Computed values

monoclinic germanium oxide(0 0 1), 4.4 Å thick film by hybrid DFT (HSE06) => calculated direct band gap 3.511 eV; vs experiment: bulk GeO2 (rutile, P42/mnm): band gap = 4.68 eV
CdHg4S2Se3(1 0 0) (Imm2), 4.3 Å thick film by hybrid DFT (HSE06) => calculated direct band gap 2.032 eV
BiGaSnTe (R3m), sheet, 2 layers by OFR2 (remark: doubtful: the gap is so narrow that the bands may be crossed or inverted) => calculated direct band gap 0.042 eV
Tl2Se5, (010) film, about 12 Å thick, with S for the outermost Se by HISS+SOC => calculated direct band gap 1.303 eV
orthorhombic silver indium diselenide(0 1 0), 4.3 Å thick film by DFT (r2SCAN) => calculated direct band gap 2.073 eV; vs experiment: bulk AgInSe2 (I-42d): band gap = 1.24 eV (single crystal, 80 K, optical absorption edge)
In5N2As2Sb (R3m), (11-20) surface, 8.0 Å film by hybrid DFT (HSE06) => calculated direct band gap 0.487 eV
CdSnO3 (Pnma) by HSE03 => calculated direct band gap 2.384 eV; vs experiment: band gap = 3.0 eV (powder)
Mg2CdS2Se(0 1 0) (Cmc21), 7.1 Å thick film by DFT (r2SCAN) => calculated direct band gap 3.049 eV
ordered In0.5Ga0.5As, (110)-oriented film, roughly 8 angstroms thick by HISS+SOC => calculated direct band gap 1.976 eV
Ca4AuAgN2 (Amm2), (010) surface, 7.0 Å film by HISS => calculated direct band gap 0.259 eV
HfFeGe(0 0 1) (P4/nmm), 6.2 Å thick film by N12 (remark: doubtful: the gap is so narrow that the bands may be crossed or inverted) => calculated direct band gap 0.309 eV
SrCo2N2(1 0 0) (I4/mcm), 6.0 Å thick film by hybrid DFT (HSE06) => calculated direct band gap 0.703 eV
ScIn3S6(0 1 0) (P21/m), 3.8 Å thick film by hybrid DFT (HSE06) => calculated direct band gap 2.677 eV
MgSnSi2O6 (R3), freestanding sheet, 2 layers thick by HSE06+D3 => calculated direct band gap 3.742 eV
layered perovskite NaLaTiO4 by AM05 => calculated direct band gap 2.640 eV
Sr2La2O5 (Cmce) by DFT (PBEsol) => calculated direct band gap 3.400 eV
Li2CaBr4(0 1 0) (C2/m), 8.5 Å thick film by DFT (r2SCAN) => calculated direct band gap 4.952 eV
Pb4SnSSe4(0 1 0) (C2/m), 4.3 Å thick film by HISS => calculated direct band gap 2.186 eV
CaZrP2(11-20) (R3m), 9.4 Å thick film by r2SCAN+SOC (remark: doubtful: the gap is so narrow that the bands may be crossed or inverted) => calculated direct band gap 0.116 eV
Sc2CF2 (R-3m), freestanding sheet, 1L by HSE06+D3 => calculated direct band gap 2.426 eV
K2CdSiTe4, (100)-oriented film, film thickness ~13 Å, plane indexed on the ordered lattice, Se replacing the outermost Te atoms by DFT (r2SCAN) => calculated direct band gap 1.909 eV
Ga3N2P (P31m) by GAM => calculated direct band gap 0.482 eV
Cu2TeCl6 (R-3) by DFT (LDA) => calculated direct band gap 1.715 eV
RbNa2Bi (Pmmn) by r2SCAN+rVV10 => calculated direct band gap 0.271 eV
Rb2TeCl6 (I4/m) by hybrid DFT (HSE06) => calculated direct band gap 3.709 eV
BeCd2O3(1 1 0) (Cmc21), 5.0 Å thick film by SG4 => calculated direct band gap 1.646 eV
InAl3P3As(0 1 0) (Cm), 6.0 Å thick film by DFT (r2SCAN) => calculated direct band gap 0.786 eV
Ga2SSe2 (Cm), (010) surface, 9.4 Å film by DFT (LDA) => calculated direct band gap 1.800 eV
K2AgAuS2 (C2/m) by HISS => calculated direct band gap 3.749 eV
CuSbS(0 1 0) (Pnma), 5.9 Å thick film by DFT (PBEsol) => calculated direct band gap 0.452 eV
Pb4CdS5 (Immm) by HISS => calculated direct band gap 1.439 eV, mh* (harmonic average over directions) 0.290 m0
ordered InP0.5As0.5(1 0 0) (Pca21), 7.3 Å thick film by HSEsol => calculated direct band gap 1.886 eV